Computed values

Task: estimate the DFT-PBEsol result for Mg2ZnO3 (magnesium zinc oxide) (space group I4/mmm).
Answer: lattice constant a 2.996 Å, lattice constant c 12.68 Å, density 4.728 g/cm³, mean distance to the nearest neighbour 2.105 Å, shortest distance from Mg to its first shell of neighbours 2.098 Å and longest distance from Mg to its first shell of neighbours 2.119 Å

Task: estimate the DFT-PBEsol result for intermetallic IrMn (space group P4/mmm).
Answer: lattice constant a 2.659 Å, lattice constant c 3.576 Å, density 16.23 g/cm³ and mean distance to the nearest neighbour 2.594 Å
Experimentally, it has a = 2.726, c = 3.643 Å (diffraction).